Calculated properties

At the PBEsol level, ordered In0.5Al0.5GaAsBi (space group Pm, no. 6) (remark: doubtful) shows an isotropic shear modulus μ (Hill approximation) of 24.40 GPa, a Hill Young's modulus EH of 63.03 GPa, a Poisson's ratio νH in the Hill approximation of 0.292, a longitudinal acoustic velocity (polycrystalline average) of 3.652 km s⁻¹, a transverse sound velocity vt of the polycrystalline aggregate of 1.981 km s⁻¹ and a Debye temperature from elastic constants of 215.8 K. According to PBE+D4, a 2D sheet of Bi2InSbS6 has a ΔHf of -0.45 eV/atom. At the LDA level, CsCl-type FeSi shows a mean Fermi speed of 2.092 10⁵ m/s and a structural energy difference relative to the P213 form of 1.71 meV/atom. According to PBE, HoFeTl (space group Pnma, no. 62) has a volume of 21.6 Å³/atom. At the PBEsol level, AgScTa2O7 (space group P4/mmm, no. 123) shows a calculated min. direct gap of 1.649 eV. According to PBEsol, Y2ScAlN4 (space group P2/m) (at 4 GPa) has a volume of 11.8 Å³/atom. According to PBEsol, γ-Ni has a C12 of 191.3 GPa, a C44 of 153.1 GPa and a largest atomic spin magnetic moment of 0.701 Bohr magnetons. As measured, it has a C12 of 154.9 GPa (single crystal, 300 K), a C44 of 118.5 GPa (single crystal, magnetically saturated) and an ordered moment of 0.62 μB (for Ni, neutron scattering). At the vdW-DF level, Mo3ReS8 (space group Imm2, no. 44) shows a volume of 19.9 Å³/atom. According to PBE, TbFe5Sn (space group Pnma, no. 62) has a ΔHf of -0.10 eV/atom. At the vdW-DF-cx level, Co3In2 (space group P-3m1) (remark: not the ground state) shows a net magnetization of 0.69 Bohr magnetons per atom. At the PBEsol level, Ti2Au3In3 (space group Amm2, no. 38) (at a pressure of 3 GPa) shows a longest In–neighbour distance in the first coordination sphere of 3.087 Å and a (V − V0)/V0 of -2.373 %. At the PBEsol level, a 2D sheet of ordered Hf0.5Zr0.5S2 (+1% in-plane biaxial strain) (remark: doubtful) shows an electron band mass of 0.48 m_0. According to r2SCAN+rVV10, NbGeSb (space group P4/nmm) has a DOS within ~0.2 eV of EF of 0.221 states/eV per atom. According to PBE, ordered GaP0.5As0.25Sb0.25 (space group Pmm2, no. 25) ((100) plane strained biaxially by +2%, remaining dimensions unchanged) has an energy difference ΔE with respect to the unstrained lattice of 7.860 meV/atom and a mean in-plane stress σ∥ (positive = tensile) of 2.666 GPa. According to r2SCAN, CrNiSe2 (space group P-3m1) (+1.6% uniaxial strain along [1-100]) has a net magnetization of 0.50 Bohr magnetons per atom. According to r2SCAN, ordered Al2Hf0.5Ti0.5O5 (space group Amm2, no. 38) (remark: doubtful) has an electron band mass of 4.04 m_0. At the r2SCAN+rVV10 level, Mo3ZrNb2N6 (space group P3m1, no. 156) shows a DOS within ~0.4 eV of EF of 0.532 states/eV per atom. At the GW (G0W0@PBEsol) level, ordered In1.5Ga0.5S3 (space group R3, no. 146) shows a calculated band gap of 0.70 eV. According to PBEsol, YRe2SiC (space group Cmcm) (+3% shear strain between [001] and [010]) has an average nearest-neighbor distance of 2.190 Å, a minimum first-shell coordination distance d_min of Re of 1.911 Å and a longest Re–neighbour distance in the first coordination sphere of 1.972 Å. At the PBE+D3(BJ) level, WSeS (space group Cm, no. 8) shows a minimum first-shell coordination distance d_min of S of 2.401 Å and a longest S–neighbour distance in the first coordination sphere of 2.409 Å. At the HSE06@PBE level, β-NaFeO2-type MgSnN2 shows a calculated band gap of 2.21 eV. Experimentally, MgSnN2 (alloy, Fm-3m) has a band gap of 2.3 eV. According to PBEsol, K2SeBr6 (space group Fm-3m, no. 225) has a calculated band gap of 1.48 eV. According to r2SCAN+rVV10, Mn2PCl (space group Cm, no. 8) has a net magnetization of 0.00 Bohr magnetons per atom. According to LAK, Al2B3Sb5 (space group R3m, no. 160) (remark: doubtful: the gap is so narrow that the bands may be crossed or inverted) has a calculated band gap of 0.10 eV.